Simulation summary

formula  symmetry  system  theory  remark  result  experimental value
NaLaHf2O6  #123  at 12 GPa  GGA-PBE  -  bulk modulus B_0 218 GPa  -
Mn2SbPSe6  #146  +1.2% biaxial strain in the (0001) plane  rVV10  -  unit-cell parameter a 6.638 Å; c-axis lattice parameter 19.32 Å; density 4.977 g/cc; mean nearest-neighbor separation 2.467 Å; smallest first-neighbour distance of selenium 2.316 Å; maximum first-shell bond length around selenium 2.760 Å  -
scandium aluminate  #155  R32 order with 88% unlike pairs  rigid-ion Morse (force field)  -  modulus of rigidity (Hill average) 103.9 GPa; Young's modulus (Voigt–Reuss–Hill average) 272.0 GPa; elastic stiffness coefficient c11 402.1 GPa; elastic stiffness coefficient c12 182.1 GPa; elastic stiffness coefficient c13 150.2 GPa; elastic stiffness coefficient c33 372.6 GPa  ScAlO3 (perovskite, Pnma): shear modulus 140 GPa (isotropic aggregate value)
La2TlAlO6  P4/mmm  -  PET-OMat-S (machine-learned potential)  -  lowest zone-center optical phonon frequency (negative if imaginary) -233.5 cm⁻¹  -
YAlN2  C2/m  -  HSEsol  -  calculated bandgap 2.87 eV  -
hcp magnesium  -  -  GGA-PBE  -  unit-cell parameter a 3.199 Å; c-axis lattice parameter 5.164 Å; density 1.764 g/cc; mean nearest-neighbor separation 3.175 Å  a = 3.209, c = 5.211 Å (hcp), density 1.7 g/cm³ (hcp, 293 K)
Si5C3Ge2  #119  -  r2SCAN+rVV10  -  density of states within about 0.2 eV of the Fermi energy 0.170 states/eV per atom  -
Ag3In2CoO6  #12  on the lattice of Na3In2CoO6  GGA-PBEsol  -  density of states within about 0.4 eV of the Fermi energy 0.348 states/eV per atom  -
In2AsBr  P-6m2  -  MS2  doubtful: it includes the strain energy of another functional's geometry  formation energy per atom -0.11 eV per atom  -
MoTaSTe3  #156  on the lattice of MoVSTe3  PBE+D3(BJ)  -  calculated bandgap 0.00 eV  -
Al4Se3S  #156  -  PBE0  -  calculated direct band gap 3.800 eV  -
hexagonal delafossite ScCuO2  -  -1.6% biaxial strain in the (0001) plane  GGA-PBE  -  calculated bandgap 2.34 eV  unstrained ScCuO2 (phase not stated): optical gap 3.3 eV
CuAl2O2S2  #74  +1% uniaxial strain along [010]  GGA-PBEsol  -  maximum first-shell bond length around aluminum 1.954 Å; mean transverse normal strain -0.167 %  -
NbZr3Si4  #47  on the lattice of NbTi3Si4  GGA-PBEsol  -  density of states within about 0.2 eV of the Fermi energy 0.464 states/eV per atom  -
tin selenide  #194  -  LDA  doubtful: it includes the strain energy of another functional's geometry  ΔE relative to Pnma 65.84 meV atom⁻¹  -
LuYOsAu  F-43m  -  r²SCAN  -  calculated bandgap 0.00 eV  -
BaCaRu2O6  #44  -  SevenNet-0 (machine-learned potential)  -  lowest zone-center optical phonon frequency (negative if imaginary) -75.78 cm⁻¹  -
NbMn2Al  #225  -  AM05  -  atomic volume 13.0 Å³ per atom  -
ytterbium monoxide  #225  -  LDA  without LO-TO splitting  maximum zone-center phonon frequency (no LO-TO splitting) 327 cm⁻¹  -
Ta2WMoP4  Pmm2  -  PET-OMAD-S (machine-learned potential)  -  lowest zone-center optical phonon frequency (negative if imaginary) 96.98 cm⁻¹  -
MnFePd3Ni3  #115  +2% biaxial strain in the (001) plane  r²SCAN  -  density of states within about 0.2 eV of the Fermi energy 0.482 states/eV per atom; spin polarisation near the Fermi level -46.07 %; largest on-site spin moment 3.980 μB  -
GaAlAs2  P3m1  -1% biaxial strain in the (0001) plane  SevenNet-0+D3(BJ) (machine-learned potential)  -  energy relative to the unstrained structure 1.909 meV atom⁻¹; direction-averaged in-plane stress σ_ip (positive for tension) -1.350 GPa  -
Sn3Ge3N8  R3  -  HSE06@PBE  -  calculated direct band gap 1.438 eV  -
SnSb2O6  #146  -  MACE-MPA-0+D3(BJ) (machine-learned potential)  -  elastic stiffness coefficient c11 61.35 GPa; elastic stiffness coefficient c12 61.02 GPa; elastic stiffness coefficient c13 2.01 GPa; elastic stiffness coefficient c33 124.6 GPa; elastic stiffness coefficient c44 22.46 GPa  -
boron phosphide  #187  +2% biaxial strain in the (0001) plane  LDA  -  calculated direct band gap 0.720 eV  BP (F-43m): smallest direct gap 4.25 eV (film, photo- and electroreflectance)
2H-silver  -  -  PET-OMAD-S (machine-learned potential)  -  atomic volume 16.6 Å³ per atom  volume 17.81 Å³/atom (diffraction)
H2HfMoO6  #148  -  GGA-PBE  -  formation energy per atom -1.82 eV per atom  -
In4Al2P3As3  #8  -  GGA-PBEsol  -  unit-cell parameter a 18.00 Å; cell parameter along the b axis 4.136 Å; c-axis lattice parameter 8.238 Å; density 4.622 g/cc; mean nearest-neighbor separation 2.492 Å; conventional-cell β 103.2 deg  -
VOCl3  #136  at 1.5 GPa  r2SCAN+D3(BJ)  -  unit-cell parameter a 10.33 Å; c-axis lattice parameter 3.546 Å; density 3.040 g/cc; mean nearest-neighbor separation 2.062 Å; avg. NN distance at the V site (2 neighbors) 1.779 Å  -
HfTiAg  I4mm  +0.5% biaxial strain in the (100) plane  GGA-PBEsol  -  density of states within about 0.2 eV of the Fermi energy 0.514 states/eV per atom; average v_F 3.986 10⁵ m/s; energy relative to the unstrained structure 0.477 meV atom⁻¹; direction-averaged in-plane stress σ_ip (positive for tension) 1.003 GPa  -
MgCuO2  Pmn21  -  LDA  -  density of states within about 0.2 eV of the Fermi energy 0.701 states/eV per atom; spin polarisation near the Fermi level -45.26 %; largest on-site spin moment 0.436 μB  -
Bi3SbTe6  #160  -  LDA  -  atomic volume 32.7 Å³ per atom  -